Simulation summary

| compound | space group | system | method | remark | result | experiment |
|---|---|---|---|---|---|---|
| Ru₂Co₃Ni | Pm | pressurized to 4.5 GPa | GGA-PBEsol | - | net magnetic moment 0.69 μB per atom | - |
| Zr₂Co₂Ag | Immm | - | PET-OMat-S (machine-learned potential) | - | shear modulus (Hill average) 26.78 GPa; Young's modulus (Hill average) 75.37 GPa; Poisson's ratio (Hill average) 0.407; longitudinal speed of sound in a polycrystal 4.575 km/s; transverse speed of sound in a polycrystal 1.811 km/s; elastic Debye temperature 239.5 K | - |
| indium metal | Fm-3m | - | WC | doubtful: it includes the strain energy of another functional's geometry | energy relative to the I4/mmm structure -0.050 meV/atom | - |
| m-zirconium oxide | - | shear strain of +6.75% between the [100] and [010] directions | vdW-DF2 | - | calculated band gap 3.47 eV | unstrained ZrO2 (P21/c): band gap 5.5 eV |
| Ba₂TiO₂S₂ | P2₁/m | - | MACE-MPA-0 (machine-learned potential) | without LO-TO splitting | highest zone-center phonon frequency 762 cm⁻¹ | - |
| V3Sb | Cmcm | - | HISS+SOC | - | volume 15.0 Å³ per atom | V3Sb (Pm-3n): volume 15.07 Å³/atom (diffraction) |
| CaYSe₂ | R-3m | - | r²SCAN | - | elastic Debye temperature 336.2 K | - |
| TaIr₂Al₅ | I4/mmm | - | PET-OMat-S (machine-learned potential) | - | bulk modulus 155 GPa | - |